monoclinic HfSnS4 (space group P2/m, no. 10) was studied in PBE+D3(BJ), where its mean distance from the Hf site to its 6 nearest neighbours equals 2.557 Å. Within DFT-LDA, monoclinic GeSi2O6 (space group C2, no. 5) (uniaxial strain ε = +2.4% along [001]) is found to have a mean electron mass of 0.60 m_e. Experiment gives PbBi6Te10 (R-3m) a volume of 33.75 Å³/atom (diffraction). rhombohedral PbBi6Te10 (space group R-3m, no. 166) was studied in GFN1-xTB (tight binding), where its volume equals 30.4 Å³/atom. Experimentally, TiS (P63/mmc) has a volume of 15.18 Å³/atom (diffraction). Within DFT-LDA, hexagonal TiS (space group P6_3/mmc, no. 194) is found to have a volume of 13.9 Å³/atom.